* cobalt fluoride (space group P-3m1, No. 164): r2SCAN+rVV10 volume 11.8 Å³ per atom [observed: CoF2 (P42/mnm): volume 11.69 Å³/atom (diffraction)]